Simulation summary

At the PET-OMAD-S (machine-learned potential) level, TaMo2 intermetallic (No. 227) shows a Poisson's ratio (Hill) of 0.382, a longitudinal sound velocity v_l (polycrystalline) of 4.994 km s⁻¹, an aggregate shear-wave velocity V_S of 2.179 km s⁻¹ and a Debye temperature from elastic constants of 287.4 K.
At the DFT-PBEsol level, Fr2TaCl6 (francium tantalum chloride) (No. 225) shows a Poisson's ratio (Hill) of 0.284, a longitudinal sound velocity v_l (polycrystalline) of 1.922 km s⁻¹, an aggregate shear-wave velocity V_S of 1.055 km s⁻¹ and a Debye temperature from elastic constants of 111.4 K.
At the DFT (LDA) level, Si4Sn3Ge (P-43m) shows a Poisson's ratio (Hill) of 0.228 and an empirically predicted hardness H_V of 7.016 GPa.
According to DFT-r2SCAN, Ti6CSb2 (No. 225) has a Poisson's ratio (Hill) of 0.409.
According to DFT (LDA), chromium selenide bromide (No. 156) has a Poisson's ratio (Hill) of 0.260.
According to DFT-PBEsol, Hf6In2N (hafnium indium nitride) (No. 225) has a Poisson's ratio (Hill) of 0.346, a longitudinal sound velocity v_l (polycrystalline) of 3.968 km s⁻¹, an aggregate shear-wave velocity V_S of 1.923 km s⁻¹ and a Debye temperature from elastic constants of 241.3 K.
At the DFT-PBEsol level, B2 CoAl (Pm-3m) shows a Poisson's ratio (Hill) of 0.236, a longitudinal sound velocity v_l (polycrystalline) of 7.538 km s⁻¹, an aggregate shear-wave velocity V_S of 4.433 km s⁻¹ and a Debye temperature from elastic constants of 652.9 K. Measurements on CoAl (Pm-3m) find a Debye temperature of 630 K (calorimetric, adiabatic low-temperature calorimetry).
According to DFT-PBEsol, Sc6Si2C (Fm-3m) has a Poisson's ratio (Hill) of 0.242, a longitudinal sound velocity v_l (polycrystalline) of 6.905 km s⁻¹, an aggregate shear-wave velocity V_S of 4.029 km s⁻¹ and a Debye temperature from elastic constants of 506.7 K.
According to SevenNet-0 (machine-learned potential), GdPd4In intermetallic (No. 216) has a Poisson's ratio (Hill) of 0.408, a longitudinal sound velocity v_l (polycrystalline) of 3.928 km s⁻¹, an aggregate shear-wave velocity V_S of 1.545 km s⁻¹ and a Debye temperature from elastic constants of 197.0 K.
According to DFT-r2SCAN, Mn4Ir3PtSn4 intermetallic (No. 215) (remark: not the ground state) has a Poisson's ratio (Hill) of 0.377, a longitudinal sound velocity v_l (polycrystalline) of 4.058 km s⁻¹, an aggregate shear-wave velocity V_S of 1.802 km s⁻¹ and a Debye temperature from elastic constants of 224.8 K.
At the WC level, beryllium carbide (No. 225) shows a Poisson's ratio (Hill) of 0.091, a longitudinal sound velocity v_l (polycrystalline) of 14.43 km s⁻¹, an aggregate shear-wave velocity V_S of 9.680 km s⁻¹ and a Debye temperature from elastic constants of 1663 K. As measured, it has a Poisson's ratio of 0.1.
At the DFT-r2SCAN level, Nb3S (niobium sulfide) (No. 223) shows a Poisson's ratio (Hill) of 0.300, a longitudinal sound velocity v_l (polycrystalline) of 5.886 km s⁻¹, an aggregate shear-wave velocity V_S of 3.148 km s⁻¹ and a Debye temperature from elastic constants of 414.5 K.
At the vdW-DF3-opt2 level, ZrNbMoIr intermetallic (No. 216) shows a Poisson's ratio (Hill) of 0.310.
According to DFT-r2SCAN, A15 Nb3Te has a Poisson's ratio (Hill) of 0.274, a longitudinal sound velocity v_l (polycrystalline) of 5.700 km s⁻¹, an aggregate shear-wave velocity V_S of 3.182 km s⁻¹ and a Debye temperature from elastic constants of 400.6 K.
According to PET-OMat-S (machine-learned potential), Ni2SnS4 (nickel tin sulfide) (No. 227) has a Poisson's ratio (Hill) of 0.428.
According to DFT-r2SCAN, L12 Pt3Pb (Pm-3m) has a Poisson's ratio (Hill) of 0.384, a longitudinal sound velocity v_l (polycrystalline) of 3.657 km s⁻¹, an aggregate shear-wave velocity V_S of 1.586 km s⁻¹ and a Debye temperature from elastic constants of 206.9 K.